| compound | symmetry | case | experiment | functional | remark | highest Γ-point phonon frequency [1/cm] |
|---|---|---|---|---|---|---|
| methane (CH4) | C2/c | at a pressure of 4 GPa | - | rVV10 | without LO-TO splitting | 3127 |
| copper zinc tin sulfide (Cu2ZnSnS4) | I-42m | - | Cu2ZnSnS4 (I-4): highest zone-centre phonon = 352 cm⁻¹ (single crystal, polarised Raman scattering) | DFT-r2SCAN | without LO-TO splitting | 349 |